Calculated properties

## TiO2 in P3121
SevenNet-l3i5+D3(BJ) (machine-learned potential) results
V/N: 17.0 Å³ per atom
measured: TiO2 (P42/mnm): volume = 10.41 Å³/atom (diffraction)

## C in Fd-3m, +1% biaxial strain in the (001) plane
SCC-DFTB (tight binding) results
V/N: 5.7 Å³ per atom
measured: unstrained C (Fd-3m): volume = 5.67 Å³/atom (323 K, diffraction)

## SnSiO3 in R32
SevenNet-0 (machine-learned potential) results
remark: without LO-TO splitting
maximum zone-center phonon frequency (no LO-TO splitting): 750 cm-1

## SnSeS, 2D form
HSE06@PBE results
VBM depth below vacuum: 6.57 eV

## FeNa3O4 in Pmn21, under biaxial strain of +0.8% in the (001) plane
DFT-PBE results
maximum spin magnetic moment on a single atom: 2.104 μ_B

## Si in Pm-3m, at 2.5 GPa
DFT (LDA) results
V/N: 15.4 Å³ per atom
measured: Si (Fd-3m) at ambient pressure: volume = 20.02 Å³/atom (298 K, diffraction)

## InF3 in R-3c
DFT-r2SCAN results
theoretical band-gap energy: 5.13 eV
measured: band gap = 8.2 eV

## Ca2TiCrO6 in P4/mmm
DFT (LDA) results
remark: doubtful: it includes the strain energy of another functional's geometry
E_form: -3.21 eV/atom

## FeAl in Pm-3m
DFT-PBEsol results
density of states within about 0.2 eV of the Fermi energy: 1.062 states/eV per atom
average vF: 3.210 10⁵ m/s
spin polarization around the Fermi energy: -73.50 %
maximum spin magnetic moment on a single atom: 0.734 μ_B
measured: ordered moment = 0 μB (for Fe)

## LuYO3 in P-3m1
MACE-MPA-0 (machine-learned potential) results
frequency of the lowest Γ-point optical mode (negative values denote imaginary frequencies): 63.77 cm-1

## AgHTa2O6 in R3
SevenNet-l3i5 (machine-learned potential) results
E_form: -1.88 eV/atom

## FePtPdNi in Pmmm
DFT-PBE results
E_form: -0.16 eV/atom

## Sc3GaO6 in R3, +1% biaxial strain in (0001), no Poisson relaxation
PET-OMat-S (machine-learned potential) results
total energy per atom referenced to zero strain: 3.169 meV per atom
average in-plane stress (σxx + σyy)/2 (tensile > 0): 4.309 GPa

## GeSi2N4 in P21/m, uniaxially strained by +2.4% along [001]
DFT-PBE results
average electron effective mass: 0.42 m0

## 6H-CdI2 in P-3m1, under biaxial strain of -1.5% in the (0001) plane
PBE+D3(BJ) results
V/N: 34.8 Å³ per atom
measured: unstrained CdI2 (P3m1): volume = 35.48 Å³/atom (diffraction)

## HgCu2SiS4 in I-4
PET-MAD-S 1.6 (machine-learned potential) results
frequency of the lowest Γ-point optical mode (negative values denote imaginary frequencies): 46.20 cm-1

## wurtzite AlP in P63mc, -3.6% biaxial strain in the (11-20) plane
LAK results
frequency of the lowest Γ-point optical mode (negative values denote imaginary frequencies): 103.7 cm-1

## VTi3C2N2 in R-3m, uniaxially strained by +1.6% along [0001]
DFT-PBE results
density of states within about 0.2 eV of the Fermi energy: 0.409 states/eV per atom
total energy per atom referenced to zero strain: 3.300 meV per atom
uniaxial stress (tension positive): 6.992 GPa

## MoBaS4 in I41/a
mBJ results
theoretical band-gap energy: 1.28 eV

## W2SSe3 in P-3m1
PBE+D3(BJ) results
theoretical direct gap Eg,dir: 1.540 eV

## HgCdPBr in Pmm2, at 4 GPa
vdW-DF-cx results
theoretical band-gap energy: 1.20 eV

## SnMg2Se6S, 2D form
revPBE results
remark: doubtful
CBM depth below vacuum: 4.43 eV

## InB3Sb4 in Pm
revPBE results
density of states within about 0.2 eV of the Fermi energy: 0.146 states/eV per atom

## MgCd3O4 in P3m1
revTPSS results
theoretical band-gap energy: 0.00 eV

## GaInS2 in R3m
PET-MAD-S 1.6+D3(BJ) (machine-learned potential) results
remark: without LO-TO splitting
maximum zone-center phonon frequency (no LO-TO splitting): 330 cm-1

## Al3NPAs in P3m1, uniaxially strained by -2.4% along [0001]
DFT (LDA) results
total energy per atom referenced to zero strain: 6.196 meV per atom
uniaxial stress (tension positive): -4.725 GPa

## antiperovskite InSc3C
DFT-PBEsol results
bulk elastic modulus: 106 GPa

## PbSiS4 in I-4
PET-OMat-S (machine-learned potential) results
remark: doubtful: it relaxed to a cell whose proportions differ from the given one's by over 8%
frequency of the lowest Γ-point optical mode (negative values denote imaginary frequencies): 71.78 cm-1

## ScAlN2 in C2/m, -3% uniaxial strain along [001]
DFT-PBEsol results
longest N bond length in the first coordination shell: 2.192 Å
mean lateral strain ε_lat: 0.634 %

## rocksalt BaSe, uniaxially strained by +2.4% along [111]
RPBE results
average electron effective mass: 0.42 m0

## Sc6InN7 in Immm
DFT-PBE results
longest In bond length in the first coordination shell: 2.344 Å

## PbZrBa2O6 in I4/m, under biaxial strain of -0.8% in the (001) plane
DFT-r2SCAN results
total energy per atom referenced to zero strain: 1.881 meV per atom
average in-plane stress (σxx + σyy)/2 (tensile > 0): -2.208 GPa